Computed values

crystal  symmetry  system  theory  remark  result  expt.
SnSb2Te4  -  sheet, two layers, turned 180°, Te over Te  HSE06@PBE  -  conduction band minimum below the vacuum level 4.09 eV  -
Ni  -  -  LDA  -  mean atomic volume 10.0 Å^3/atom  volume = 10.94 Å³/atom (diffraction)
Bi2PbTe4  -  isolated sheet  LDA  -  conduction band minimum below the vacuum level 4.68 eV  -
GaNb6Sb  P-4m2  (2+2) SL  GGA-PBEsol  doubtful: it includes the strain energy of another functional's geometry  formation energy from the elements -0.23 eV per atom  -
B1 BaSe  -  -  GGA-PBE  -  hole eff. mass (directional harmonic avg.) 0.484 m_0  -
MgGeAsP  I212121  (1+1) SL  HSE06@PBE  -  calculated VBM–CBM gap 1.96 eV  -
Pb2CSi  P-4m2  -  GGA-PBEsol  -  electronic DOS in a window of about ±0.4 eV centered on the Fermi energy 0.270 states/eV per atom  -
VAsBr  -  sheet, two layers, parallel, As over a hollow  PBE+D3(BJ)  -  calculated VBM–CBM gap 0.00 eV  -